Calculated properties

MS-B86bl gives CdPb3Se4 [P4/mmm] (-3% [110] uniaxial strain) a DOS within ~0.2 eV of EF of 0.023 states/eV per atom.

SevenNet-0 (machine-learned potential) gives Y5Zn3 [P6_3/mcm] an average volume per atom of 26.3 Å³ per atom.

DFT (r2SCAN) gives O2SSc6Zr3 [C2/m] a min. O–1NN distance of 2.174 Å and a maximum distance from O to its first-shell neighbors of 2.486 Å.

DFT (r2SCAN) gives Li2Nb2O7Pb [I4/mmm] a harmonic average of the effective mass of holes over crystal directions of 1.005 m_0.

PBEsol+DMFT predicts that Co3Ag2Cu2 [C2/m] has a calculated VBM–CBM gap of 0.00 eV.

RS-DDH predicts that FeC6Si2N6 [P-3m1] has a calculated smallest direct gap of 5.122 eV.

DFT (r2SCAN) predicts that Au9Ga2Zn [P4/mmm] (remark: doubtful: it includes the strain energy of another functional's geometry) has a ΔEf of -0.05 eV per atom.

WC predicts that rutile O2V (parallel spins) has an average volume per atom of 9.7 Å³ per atom. In the lab, O2V (P42/mnm) shows a volume of 9.77 Å³/atom (diffraction).

DFT (r2SCAN) predicts that AuMg2Zn3 [R-3m] has a cell parameter a of 5.124 Å, a c-axis lattice parameter of 13.08 Å, a mass per unit volume of 7.398 g cm⁻³ and a mean nearest-neighbor separation of 2.722 Å.

DFT-PBEsol gives BV2 [I4/mcm] (pressurized to 20 GPa) a DOS within ~0.2 eV of EF of 0.574 states/eV per atom.

MS-B86bl predicts that Se2Te4Ti2Zr [P3m1] (under biaxial strain of +1.6% in the (0001) plane) has a DOS within ~0.2 eV of EF of 0.541 states/eV per atom.

SevenNet-l3i5 (machine-learned potential) predicts that BaCs2F4 [I4/mmm] has a wavenumber of the lowest-lying optical phonon at the Brillouin zone centre (negative if imaginary) of -44.32 cm⁻¹.

DFT-PBEsol predicts that CdCl6K2Sn [R3] has a bulk modulus B of 28 GPa.

hybrid DFT (HSE06) predicts that In6TaVO8 [Pmm2] has a calculated smallest direct gap of 2.234 eV.

PET-OMat-S (machine-learned potential) predicts that ordered Cs0.5K2.5P [P3m1] (remark: without LO-TO splitting) has a highest Γ-point phonon frequency of 155 cm⁻¹.

hybrid DFT (HSE06) predicts that CuMoO4 [Cmcm] (+2.4% [100] uniaxial strain) has a maximum atom-resolved spin moment of 0.771 Bohr magnetons, a strain energy of 4.098 meV atom⁻¹ and a σ_uniaxial (tensile > 0) of 4.362 GPa.

DFT (r2SCAN) gives Pd3Pt2Si4 [P3m1] (pressurized to 2.5 GPa) a DOS within ~0.2 eV of EF of 0.368 states/eV per atom.

TM gives Ag8InSn2 [C2/m] a DOS within ~0.4 eV of EF of 0.294 states/eV per atom.

hybrid DFT (HSE06) predicts that N2TiZn [I4_1/amd] (remark: doubtful) has a calculated VBM–CBM gap of 0.76 eV.

r2SCAN+D3(BJ) predicts that CCuN [P6mm] (remark: doubtful: it relaxed to a cell whose proportions differ from the given one's by over 8%) has a strong-absorption edge at α = 10 × 10⁴ cm⁻¹ of 2.067 eV, a reflectance at 589 nm of 22.90 %, a n at 589 nm of 2.735, an extinction coefficient at 589 nm of 0.490, a n at 193 nm of 1.813 and an extinction coefficient at 193 nm of 0.882. When CCuN (orthorhombic, C2221) is measured, the refractive index is 2.07 (at 589 nm, greatest principal value).

hybrid DFT (HSE06) gives Al4As3In2P3 [P3m1] (under biaxial strain of +0.75% in the (0001) plane) a cell parameter a of 4.068 Å, a c-axis lattice parameter of 19.75 Å, a mass per unit volume of 3.844 g cm⁻³, a mean nearest-neighbor separation of 2.427 Å, a min. As–1NN distance of 2.442 Å and a maximum distance from As to its first-shell neighbors of 2.638 Å.

r2SCAN+SOC gives MnO3Sr [R-3c] (↑↓↑↓ spin stacking of (0001) planes) a maximum atom-resolved spin moment of 2.650 Bohr magnetons and a highest atom-resolved orbital moment mL in absolute value of 0.018 Bohr magnetons. When MnO3Sr (cubic perovskite, Pm-3m) is measured, the ordered moment is 2.6 μB (for Mn).

hybrid DFT (HSE06) gives Cl5Cs2Tl [I4mm] a calculated VBM–CBM gap of 3.62 eV.

SevenNet-0+D3(BJ) (machine-learned potential) gives S8TiVZr2 [P-3m1] an average volume per atom of 19.4 Å³ per atom.